Computed values

Within r²SCAN, AuCu6Sn5 (Pm, No. 6) is found to have an electronic density of states near the Fermi level (within about 0.4 eV) of 0.348 states/eV per atom. A neutral Cu_{i} center in ordered Ge2.5Si4.5C (Pmm2, No. 25) (32 atoms/cell) was studied in GFN1-xTB (tight binding), where its electronic density of states near the Fermi level (within about 0.4 eV) equals 0.159 states/eV per atom. Within r²SCAN, a Zr_{Nb} center (site 1 of 2) in TaNb2N3 (P-3m1, No. 164) (on 1 of 16 sublattice sites) is found to have an electronic density of states near the Fermi level (within about 0.4 eV) of 0.207 states/eV per atom. Within PBEsol, a neutral Ge-on-Mg antisite in YbMgGe (Pnma) (24-atom cell) is found to have an electronic density of states near the Fermi level (within about 0.4 eV) of 4.446 states/eV per atom. RuRh4Pt7 (P-3m1, No. 164) was studied in HSE06, where its electronic density of states near the Fermi level (within about 0.4 eV) equals 1.109 states/eV per atom. Within PBEsol, Mn3SnC (Pm-3m) is found to have an electronic density of states near the Fermi level (within about 0.4 eV) of 0.814 states/eV per atom, a spin polarization around the Fermi energy of -30.01 % and a maximum spin magnetic moment on a single atom of 0.959 μB. Experimentally, it has an ordered moment of 2.4 μB (cubic antiperovskite, powder, for Mn, neutron diffraction). A neutral Ir vacancy in Mo3Ir2Cu3 (R32) (32-atom cell) was studied in r²SCAN+SOC, where its electronic density of states near the Fermi level (within about 0.4 eV) equals 0.692 states/eV per atom. Within PBEsol, a Ni_{Mn} center in MnFeAl4 (P4/mmm, No. 123) (on 1 of 4 sublattice sites) is found to have an electronic density of states near the Fermi level (within about 0.4 eV) of 0.486 states/eV per atom, a spin polarization around the Fermi energy of -23.33 %, a total spin magnetic moment of the cell of 2.428 μB and a maximum spin magnetic moment on a single atom of 1.061 μB. Within r²SCAN, a neutral v_{Ge} center in V6WGe (Pm-3, No. 200) (32 atoms/cell) is found to have an electronic density of states near the Fermi level (within about 0.4 eV) of 1.038 states/eV per atom. A Cd_{Nb} center (8-fold site) in Mn5Si3-type Nb5Si3 (on 1 of 20 sublattice sites) was studied in PBEsol, where its electronic density of states near the Fermi level (within about 0.4 eV) equals 0.681 states/eV per atom. Ag3Cu2 (R-3m) was studied in r²SCAN, where its electronic density of states near the Fermi level (within about 0.4 eV) equals 0.279 states/eV per atom. Within HISS, a neutral Y-on-Pd antisite (next to 8 Au and 4 Pd) in YPd3Au4 (C2/m) (32-atom cell) is found to have an electronic density of states near the Fermi level (within about 0.4 eV) of 0.298 states/eV per atom. Within LDA, a Na_{Mo} center (site 1 of 2) in MoN (P6_3/mmc, No. 194) (with 6.25% sodium) is found to have an electronic density of states near the Fermi level (within about 0.4 eV) of 0.380 states/eV per atom. Within r²SCAN+SOC, a Zr_{Sc} center in ScNi2P2 (P-3m1, No. 164) (on 1 of 6 sublattice sites) is found to have an electronic density of states near the Fermi level (within about 0.4 eV) of 0.678 states/eV per atom. Within r²SCAN, a Sb_{Ge} center in HfRu2Ge (Fm-3m, No. 225) (on 1 of 8 sublattice sites) is found to have an electronic density of states near the Fermi level (within about 0.4 eV) of 0.455 states/eV per atom. Within EV93, a neutral V_{Hf} center (8-fold site) in Hf2NiSi2 (C2/m, No. 12) (30 atoms/cell) (remark: doubtful: the average over energy may be far from the value at the Fermi level itself, and can even change the other way) is found to have an electronic density of states near the Fermi level (within about 0.4 eV) of 0.493 states/eV per atom.